Simulation summary

Crystal; Symmetry; Case; measured; Functional; Remark; Result
Ge2Sc2Te5; P-3m1; -; -; DFT (LDA); -; theoretical energy band gap 0.6 eV
InBiS2; P-6m2; -; -; AM05; -; V/N 28 Å^3/atom
SnSi₃; C2; -; -; DFT (r2SCAN); -; density of states N(E) averaged over approximately E_F ± 0.2 eV 0.122 states/eV per atom
Ge2Si; I-4m2; -; -; PET-MAD-S 1.6 (machine-learned potential); without LO-TO splitting; highest Γ-point phonon frequency 398 cm⁻¹
Li₅VP₂O₉; I4/mcm; +1% (100) biaxial strain; -; MACE-MPA-0 (machine-learned potential); -; "strain energy per atom 0.962 meV per atom; average in-plane stress (tensile positive) 1.475 GPa"
ScY₂AlO₆; P6̄m2; -; -; hybrid DFT (HSE06); -; theoretical minimum direct band gap 4.879 eV
CoPdCu; P3̄m1; -0.75% (0001) biaxial strain; -; EAM (force field); -; V/N 13 Å^3/atom
TaSiC₂; Pm; -2.25% [001] uniaxial strain; -; DFT (PBE); -; "density of states N(E) averaged over approximately E_F ± 0.4 eV 0.346 states/eV per atom; strain energy per atom 4.063 meV per atom; uniaxial stress (tension positive) -4.622 GPa"
Ag₂CuSn; P3m1; under 2.5 GPa; -; DFT (PBEsol); -; density of states N(E) averaged over approximately E_F ± 0.2 eV 0.337 states/eV per atom
brucite MgH2O2; P-3m1; +4.5% shear strain between [0001] and [1-100]; unstrained MgH2O2 (layered 1T brucite type, P-3m1): highest zone-centre phonon 3650 cm⁻¹ (Raman spectroscopy); MACE-MPA-0+D3(BJ) (machine-learned potential); without LO-TO splitting; highest Γ-point phonon frequency 3758 cm⁻¹
MoReS2Te2; Imm2; -1% biaxial strain in the (001) plane; -; DFT (PBEsol); -; "density of states N(E) averaged over approximately E_F ± 0.4 eV 0.371 states/eV per atom; strain energy per atom 1.332 meV per atom; average in-plane stress (tensile positive) -1.124 GPa"
Ce₂CdSnO₆; R3; -; -; MACE-MPA-0+D3(BJ) (machine-learned potential); -; bulk modulus 81 GPa
SbSn₂; P2; in the PbSn₂ lattice; -; PBE+D3; doubtful; density of states N(E) averaged over approximately E_F ± 0.4 eV 0.552 states/eV per atom
Cs₂S (caesium sulphide); P6₃/mmc; -; -; B3LYP; -; theoretical energy band gap 3.9 eV
2H-gallium(III) arsenide; -; -1% (101̄0) biaxial strain; unstrained GaAs (F-43m): volume 22.59 Å³/atom (diffraction); MACE-MPA-0 (machine-learned potential); -; V/N 23 Å^3/atom
Zn₄Ta₂O₉; P3̄c1; -1% (0001) biaxial strain; -; DFT (r2SCAN); -; "directionally averaged hole effective mass (harmonic mean) 1.471 mₑ; strain energy per atom 2.429 meV per atom; average in-plane stress (tensile positive) -3.480 GPa"
CaSn₂AsBi; P3m1; -; -; PET-OMAD-S (machine-learned potential); -; "second-order elastic constant C11 50.31 GPa; second-order elastic constant C12 62.18 GPa; second-order elastic constant C13 23.24 GPa; second-order elastic constant C33 62.75 GPa; second-order elastic constant C44 12.07 GPa"
B20 osmium monosilicide; -; -; band gap 0.34 eV (cubic FeSi type, 300 K); HSE06@PBE; -; theoretical energy band gap 1.0 eV
Pb₃HfTi₂O₉; Pmm2; -; -; DFT (r2SCAN); doubtful; directionally averaged hole effective mass (harmonic mean) 0.534 mₑ
PtSe₂ (platinum(IV) selenide); -; 2D slab; -; GFN1-xTB (tight binding); -; theoretical minimum direct band gap 1.243 eV
InAlO₃; R32; +0.5% (0001) biaxial strain; -; revPBE+D3(BJ); -; V/N 11 Å^3/atom
TiMoN₂; P3̄m1; -; -; DFT (PBEsol); -; "density of states N(E) averaged over approximately E_F ± 0.2 eV 0.270 states/eV per atom; average v_F 3.714 10⁵ m/s"
Zn5S4Se; I-4m2; -2.4% biaxial strain in the (001) plane; -; Stillinger-Weber (force field); -; "strain energy per atom 7.586 meV per atom; average in-plane stress (tensile positive) -2.676 GPa"
SiGe; Cm; -; -; DFT (LDA); -; enthalpy of formation 0.0 eV per atom